Computed values

| Formula | Space group | Case | Functional | Result | observed |
|---|---|---|---|---|---|
| B2 CaPd(111) | - | - | r2SCAN+rVV10 | surface energy 1.06 J/m^2 | - |
| LiScBr$_{4}$ | P2/m | - | TASK | theoretical VBM–CBM gap 3.35 eV | - |
| BaTi$_{4}$O$_{9}$ | Pmmn | - | hybrid DFT (HSE06) | theoretical VBM–CBM gap 4.45 eV | band gap = 3.7 eV |
| LiZnCl$_{3}$ | Cmc2$_{1}$ | - | a fit to the RPA's screening (on r2SCAN's bands) | reciprocal screening length 1.27 Å⁻¹ | - |
| SrSi$_{2}$ | P$\bar{3}$m1 | - | r2SCAN+rVV10 | net magnetization 0.00 μB/atom | - |
| AgCuHgSiS$_{4}$ | I$\bar{4}$ | - | r2SCAN+rVV10 | cell volume per atom 20.4 Å³/atom | - |
| CeCoAl$_{4}$ | Pmma | - | DFT (PBEsol) | heat of formation -0.47 eV per atom | - |
| NaPO$_{2}$NH | R$\bar{3}$ | - | hybrid DFT (HSE06) | theoretical minimum direct energy gap 6.96 eV | - |
| Lu$_{4}$Pb$_{2}$C | I4/mmm | - | DFT (r2SCAN) | net magnetization 0.00 μB/atom | - |
| K$_{4}$MgCl$_{6}$ | R$\bar{3}$c | - | r2SCAN+rVV10 | cell volume per atom 27.1 Å³/atom | - |
| VO(AsO$_{4}$) | P2$_{1}$/c | - | hybrid DFT (HSE06) | theoretical minimum direct energy gap 4.00 eV; theoretical electronic band gap E$_{g}$ with SOC included 3.99 eV | - |
| YAg3Te3 | R-3 | start: r²SCAN | GW (G0W0@r2SCAN) | theoretical VBM–CBM gap 1.93 eV | - |
| YB$_{2}$C$_{2}$ | P4/mbm | - | r2SCAN+rVV10 | compression modulus 188 GPa | bulk modulus = 116 GPa (polycrystal) |
| RbIr2Sb2 | I4/mmm | interstitial B | r2SCAN+rVV10 | relaxation volume of one B interstitial 19.7 Å³; total magnetic moment of the cell with one extra B atom relative to the pristine cell 0.00 μB | - |
| Sb$_{2}$Se | P$\bar{3}$m1 | - | rev-vdW-DF2 | net magnetization 0.00 μB/atom | - |
| Ca$_{2}$Ti$_{2}$O$_{5}$Br$_{2}$ | I4/mmm | - | hybrid DFT (HSE06) | theoretical VBM–CBM gap 3.70 eV | - |